Computed values

formula; space group; functional; calculated band gap [eV]; lab value
Ca2Si5N8; Cc; HSE06; 4.7; band gap = 4.96 eV (monoclinic, powder, diffuse reflection spectroscopy)